First-principles data

Ta₆W (#12) was studied in TASK, where its density of states N(E) averaged over approximately EF ± 0.2 eV equals 1.019 states/eV per atom.
Within PBEsol+D3(BJ), SrHg₂InBi (#12) ((010) biaxial strain, ε = +2%) is found to have a density of states N(E) averaged over approximately EF ± 0.2 eV of 0.306 states/eV per atom.
dhcp cobalt metal (#194) was studied in MACE-MPA-0 (machine-learned potential), where its volume per atom equals 10.9 Å³/atom. When Co (Fm-3m) is measured, the volume is 11.13 Å³/atom (291 K, diffraction).
In₂Al₃N₄P (#119) (at the lattice parameters of Ga₂Al₃N₄P) was studied in r2SCAN, where its mean NN distance equals 1.962 Å and its average In-site bond length (2 nearest neighbors) equals 2.094 Å.
Ba4RhP (C2/m) (+1.6% biaxial strain in the (001) plane) was studied in r2SCAN, where its cell parameter a equals 16.33 Å, its b equals 4.656 Å, its c-axis lattice parameter equals 7.920 Å, its density equals 3.836 g/cm^3, its mean NN distance equals 3.080 Å and its minimum first-shell coordination distance d_min of P equals 3.135 Å.
Mn5B6 (Cmmm) (spins ferromagnetic) was studied in r2SCAN, where its ΔEf equals -0.43 eV per atom.
Within r2SCAN, BiNiO₃ (bismuth nickel oxide) (#167) is found to have a volume per atom of 11.0 Å³/atom.
Rb₃K₂LiP₂ (#166) was studied in DD-RSH-CAM, where its calculated minimum direct band gap equals 2.001 eV.
CeRu₂CP (#63) ((001) biaxial strain, ε = +2.25%) was studied in r2SCAN, where its calculated energy band gap equals 0.00 eV.
Within GFN1-xTB (tight binding), ZrS₃ (zirconium trisulphide) (#63) (ε_[001] = +1.5%, uniaxial) (remark: doubtful: it relaxed to a cell whose proportions differ from the given one's by over 8%) is found to have a volume per atom of 19.2 Å³/atom.
Within HSE06, Cd₅ZnSSe₅ (#156) ((0001) biaxial strain, ε = -1%) is found to have a volume per atom of 27.2 Å³/atom.
Within HSE06, NbCoCu₄ (#216) ((001) biaxial strain, ε = -3%) is found to have a volume per atom of 12.0 Å³/atom.
epsilon-bismuth sesquioxide (ε_[100] = +2%, uniaxial) was studied in HSE06, where its optical absorption threshold at 10 per micron equals 4.124 eV, its optical reflectivity at a wavelength of 589 nm equals 15.61 %, its 589 nm refractive index equals 2.306, its imaginary refractive index (589 nm) equals 0.000, its 193 nm refractive index equals 2.452 and its imaginary refractive index (193 nm) equals 1.541. In the lab, unstrained Bi2O3 (P21/c) shows a refractive index of 2.48 (at 580 nm).
Within PBEsol, NaDySSe (#160) is found to have a volume per atom of 23.4 Å³/atom.
MnCo3 (P63/mmc) was studied in r2SCAN, where its density of states N(E) averaged over approximately EF ± 0.2 eV equals 0.884 states/eV per atom, its spin polarisation in the vicinity of the Fermi level equals -67.41 %, its largest on-site spin moment equals 3.482 μ_B and its energy relative to the R3̄m phase equals 13.74 meV atom⁻¹. Measurements on Co0.75Mn0.25 (alloy, Fm-3m) find an ordered moment of 0.6 μB (for Co, average moment).
NbMoS₄ (#160) (sheared by +4.5% between the [112̄0] and [11̄00] axes) was studied in r2SCAN+D3(BJ), where its density of states N(E) averaged over approximately EF ± 0.2 eV equals 0.432 states/eV per atom, its E_strain equals 8.330 meV atom⁻¹ and its shear stress τ equals 3.216 GPa.
Within rSCAN, CrRh₂Ge (#139) (remark: doubtful: it includes the strain energy of another functional's geometry) is found to have a ΔEf of -0.43 eV per atom.
LiHfIrGe (#216) was studied in PBEsol, where its ΔEf equals -0.77 eV per atom.
Within HSE06, Nb₃Te (#223) is found to have a calculated energy band gap of 0.00 eV. Experiment gives it a band gap of 0 eV (A15, a metal, no gap).
Zr₂Sc₄FeAs₂ (#38) was studied in r2SCAN, where its density equals 5.326 g/cm^3, its mean NN distance equals 2.748 Å, its cell parameter a equals 3.728 Å, its b equals 12.70 Å, its c-axis lattice parameter equals 7.480 Å and its avg. 1NN shell distance (Sc site) equals 3.156 Å.
Within r2SCAN-L, AlB₃N₃As (#187) is found to have an optical reflectivity at a wavelength of 589 nm of 26.53 %, a 589 nm refractive index of 3.042, an imaginary refractive index (589 nm) of 0.474, a 193 nm refractive index of 2.438 and an imaginary refractive index (193 nm) of 1.898.
BaZnO₂ (barium zinc oxide) (#152) ((101̄0) biaxial strain, ε = -2.4%) was studied in HSE06, where its c-axis lattice parameter equals 6.570 Å, its density equals 5.912 g/cm^3, its mean NN distance equals 2.098 Å, its minimum first-shell coordination distance d_min of Zn equals 1.918 Å, its distance from zinc to the furthest atom in its first coordination sphere equals 2.030 Å and its ε⊥ (normal to the (101̄0) plane) equals 2.497 %. Measurements on unstrained BaZnO2 (hexagonal, distorted low-quartz type, P3121) find c = 6.734 Å.
W₂Fe₆SiGe₃ (#107) ((001) biaxial strain, ε = +2.4%) was studied in PBEsol, where its volume per atom equals 12.0 Å³/atom.
Mn₃Ru₄Zn (#166) was studied in r2SCAN (remark: doubtful), where its magnetic moment per atom equals 1.04 μB per atom.
Within MACE-MPA-0 (machine-learned potential), Zn₅CdGeO₈ (#71) (remark: without LO-TO splitting) is found to have a highest phonon wavenumber at q = 0 (without LO–TO splitting) of 557 cm⁻¹.
Within WC, BaPdP (#194) is found to have a density of states N(E) averaged over approximately EF ± 0.2 eV of 0.637 states/eV per atom.
Fe4Co4SiGe3 (Cm) was studied in HSE06, where its calculated energy band gap equals 0.00 eV.
Within HSE06, Zn₃SSe₂ (#156) is found to have a calculated minimum direct band gap of 2.499 eV and a harmonic average of the effective mass of holes over crystal directions of 0.382 mₑ.
TiTaCo₄Pt₂ (#25) was studied in PBEsol, where its density of states N(E) averaged over approximately EF ± 0.2 eV equals 0.733 states/eV per atom, its spin polarisation in the vicinity of the Fermi level equals -46.70 %, its largest on-site spin moment equals 1.066 μ_B, its MCA energy (positive for easy-axis anisotropy) equals -0.141 meV atom⁻¹, its MCA energy density (+ easy axis, − easy plane) equals -1.775 MJ/m³ and its μ_orb of the most magnetic element equals 0.024 μ_B.
Pd₃Pb (#221) was studied in WC, where its volume per atom equals 16.6 Å³/atom. Experimentally, it has a volume of 16.16 Å³/atom (diffraction).
Within r2SCAN, In3GaPAs3 (Cm) (-2% biaxial strain in the (001) plane) is found to have a distance from phosphorus to the furthest atom in its first coordination sphere of 2.571 Å and an ε⊥ (normal to the (001) plane) of 1.709 %.
Ba2Pd6GaAs (R-3m) (-1.5% uniaxial strain along [0001]) was studied in r2SCAN+rVV10, where its E_strain equals 1.113 meV atom⁻¹ and its tension-positive uniaxial stress equals -1.059 GPa.